{"compound": "ordered Na₀.₅Li₀.₅V₂O₅", "space_group": "Pm", "method": "PBE+U", "largest on-site spin moment [μ_B]": 1.020}
{"compound": "CuAl₂O₄ spinel", "method": "PBEsol", "remark": "doubtful", "DOS near EF (about ±0.4 eV) [states/eV per atom]": 0.448, "spin polarization near EF [%]": -75.95, "largest on-site spin moment [μ_B]": 0.635}
{"compound": "SrMgFeH₆", "space_group": "F4̄3m", "method": "PBE0", "calculated Eg^dir [eV]": 4.492}
{"compound": "Li₂MgNb₂O₇", "space_group": "I4/mmm", "method": "SCAN", "calculated Eg^dir [eV]": 2.414}
{"compound": "rock-salt AgCl", "system": "+2% (001) biaxial strain, out-of-plane dimension fixed", "method": "LDA", "remark": "doubtful", "birefringence (ne − no)": 0.034}
{"compound": "ZrNBr", "system": "sheet, -2% biaxial strain in its plane", "method": "LDA", "CBM depth below vacuum [eV]": 4.9}
{"compound": "ordered Al₂Hf₀.₅Ti₀.₅O₅", "space_group": "Amm2", "system": "(001) in-plane biaxial strain of -2.4%", "method": "r²SCAN", "longest O–X distance (X = first-shell neighbor) [angstrom]": 2.191}
{"compound": "Janus SnSSe", "space_group": "P3m1", "method": "PBE+D3(BJ)", "atomic volume [Å³ per atom]": 24}
{"compound": "MnS2", "space_group": "R-3m", "system": "on the lattice of TaS2", "method": "rev-vdW-DF2", "average nearest-neighbor distance [angstrom]": 2.339, "⟨d⟩ from the Mn site to its 6 NNs [angstrom]": 2.339}
{"compound": "PtPdSe2S2", "system": "sheet", "method": "HSE06@PBE", "calculated Eg^dir [eV]": 2.334}
{"compound": "ordered Zr₀.₂₅Ti₀.₇₅Si", "space_group": "Pm", "system": "+1% (001) biaxial strain, out-of-plane dimension fixed", "method": "PET-MAD-S 1.6 (machine-learned potential)", "strain energy Es [meV per atom]": 3.219, "direction-averaged in-plane stress σip (positive for tension) [GPa]": 3.248}
{"compound": "zinc-blende ZnS", "space_group": "F-43m", "system": "+1% biaxial strain in the (111) plane, other dimensions held", "method": "HSE06@PBE", "calculated Eg^dir [eV]": 3.271, "experimental value": "unstrained ZnS (F-43m): band gap 3.7 eV (295 K, optical transmission)"}
{"compound": "In₂AlP₂Sb", "space_group": "I4̄m2", "method": "PET-MAD-S 1.6 (machine-learned potential)", "arithmetic mean of the Voigt and Reuss shear moduli [GPa]": 28.70, "polycrystalline Young's modulus (Hill) [GPa]": 74.49, "elastic stiffness constant C11 [GPa]": 104.7, "elastic stiffness constant C12 [GPa]": 32.16, "elastic stiffness constant C13 [GPa]": 47.57, "elastic stiffness constant C33 [GPa]": 87.87}
{"compound": "TaTiO₄", "space_group": "Cmmm", "system": "(100) in-plane biaxial strain of +1.5%", "method": "MACE-MPA-0 (machine-learned potential)", "strain energy Es [meV per atom]": 5.821, "direction-averaged in-plane stress σip (positive for tension) [GPa]": 5.204}
{"compound": "InCuO", "space_group": "Cmme", "method": "revPBE", "remark": "doubtful: the average over energy may be far from the value at the Fermi level itself, and can even change the other way", "DOS near EF (about ±0.4 eV) [states/eV per atom]": 0.141}
{"compound": "Si₈CGe₇", "space_group": "C2", "system": "(001) in-plane biaxial strain of -0.75%", "method": "r²SCAN", "unit-cell edge length a [angstrom]": 11.93, "lattice constant b [angstrom]": 5.348, "lattice constant c [angstrom]": 10.81, "crystallographic density Dx [g/cm³]": 4.004, "average nearest-neighbor distance [angstrom]": 2.234, "distance from silicon to the closest atom in its first coordination shell [angstrom]": 1.967}
{"compound": "ordered Mg₀.₅Cd₀.₅SnS₂", "space_group": "Cmmm", "system": "under 8 GPa", "method": "PW91", "DOS near EF (about ±0.2 eV) [states/eV per atom]": 0.160}
{"compound": "Ge3Sn3N8", "space_group": "Pm", "system": "-1% uniaxial strain along [001]", "method": "PBE", "calculated Eg^dir [eV]": 0.546}
{"compound": "Ni", "space_group": "Fm3̄m", "method": "WC", "net spin moment [μ_B/atom]": 0.7, "experimental value": "saturation moment per atom 0.605 μB"}
{"compound": "Nb2W2S5TeSe2", "space_group": "Pm", "method": "PBE+D3(BJ)", "calculated VBM–CBM gap [eV]": 0.0}
{"compound": "W₂TiReS₈", "space_group": "P3m1", "system": "uniaxial strain ε = -1% along [112̄0]", "method": "PBE+D3(BJ)", "unit-cell edge length a [angstrom]": 3.197, "lattice constant c [angstrom]": 23.72, "crystallographic density Dx [g/cm³]": 6.834, "average nearest-neighbor distance [angstrom]": 2.399, "distance from titanium to the closest atom in its first coordination shell [angstrom]": 2.385, "longest Ti–X distance (X = first-shell neighbor) [angstrom]": 2.409}
{"compound": "AlPb2TaO6", "space_group": "Pmm2", "method": "PBEsol", "remark": "doubtful", "conduction-band effective mass [m_e]": 0.43}
{"compound": "ordered Sn₀.₁Si₀.₄Ge₀.₅", "space_group": "R3m", "system": "(0001) in-plane biaxial strain of -2.25%", "method": "MACE-MPA-0 (machine-learned potential)", "atomic volume [Å³ per atom]": 22}
{"compound": "AlB₃N₄", "space_group": "Imm2", "method": "WC", "calculated VBM–CBM gap [eV]": 2.2}